Simulation summary

manganese diiodide [P4₂/nmc] | r²SCAN+U+rVV10 | formation enthalpy: -0.8 eV per atom [measured: MnI2 (P-3m1): formation enthalpy = -59 kcal/mol (298 K)]
Li₂Fe₄O₇ [P2₁] | r²SCAN+U | volumetric mass density: 3.58 g/cm^3
Y₂Os₂Al₂B [I4/mmm] | r2SCAN meta-GGA | magnetization M: 0.1 Bohr magnetons per atom
NaRh₄As₃ [P4/mmm] | r2SCAN meta-GGA | calculated band gap: 0.0 eV
CsCo₂NbO₆ [C2/m] | r²SCAN+rVV10 | volumetric mass density: 4.80 g/cm^3 | formation energy with respect to competing phases: 104 meV/atom | cohesive energy of the solid: 5.44 eV per atom
Li₂NiCrO₄ [Imma] | r2SCAN meta-GGA (remark: the magnetic order is undecided) | magnetization M: 0.5 Bohr magnetons per atom
Co5F14 [C2] | r2SCAN meta-GGA | calculated Eg^dir: 0.19 eV
RuMoF6 [R-3] | r²SCAN+rVV10 | atomic volume: 13 Å³/atom
ScVSi [Pnma] | DFT (PBE) | magnetization M: 0.0 Bohr magnetons per atom
PdSnBi [F-43m] | r2SCAN meta-GGA | atomic volume: 25 Å³/atom
AuBe₂N [I-42d] | r2SCAN meta-GGA | atomic volume: 11 Å³/atom
MoReOsAl [F-43m] | r2SCAN meta-GGA | magnetization M: 0.0 Bohr magnetons per atom
potassium hexaiodotellurate(IV) [P4/mnc] | r²SCAN+rVV10 | atomic volume: 41 Å³/atom
RhAuSn₂ [P-3m1] | r2SCAN meta-GGA | incompressibility: 119 GPa
SrLaF₄ [P4/mmm] | HSE06 hybrid DFT | calculated band gap: 0.0 eV
BaF2 [P63/mmc] | HSE06 hybrid DFT | atomic volume: 17 Å³/atom [measured: BaF2 (Fm-3m): volume = 19.86 Å³/atom (diffraction)]
europous sulfate [Pnma] | the Hubbard-I limit (on PBEsol, with multiplets scaled to measurement) | valence of the f ion in the Hubbard-I limit: 2
BaZn₂Sb₂ [Pnma] | DFT (PBE) | volumetric mass density: 5.96 g/cm^3 | formation energy with respect to competing phases: -48 meV/atom | cohesive energy of the solid: 2.44 eV per atom | density of states at the Fermi energy: 0.04 per eV per atom
SrMn(PO4)2 [C2/c] | r²SCAN+U | relative volume change on filling with lithium: 9.2 % | average Li insertion potential vs. Li metal: 3.55 V | mean binding energy of lithium in the interstices: 3.55 eV per atom | energy of the Li-filled structure relative to competing phases: 31 meV/atom | average lithium insertion voltage: 3.55 V
titanium monohydride [Fm-3m] | DFT (PBE) | atomic volume: 10 Å³/atom
Ac₂NiMnO₆ [Fm-3m] | r²SCAN+U | spontaneous magnetization: 0.48 T | magnetic energy difference ΔE = E_other − EFM (lowest-energy other order): 48 meV per magnetic atom
RbNa5P2 [Immm] | LAK | magnetization M: 0.0 Bohr magnetons per atom
Rb₂Mn₂O₃(TeO₃)₂ [R3m] | r²SCAN+U | magnetization M: 0.0 Bohr magnetons per atom
orthorhombic lutetium orthoaluminate | HSE06 hybrid DFT | calculated Eg^dir: 7.74 eV | volumetric mass density: 8.36 g/cm^3 | formation energy with respect to competing phases: 15 meV/atom [measured: density = 8.3 g/cm³ (perovskite, single crystal, Ce-activated)]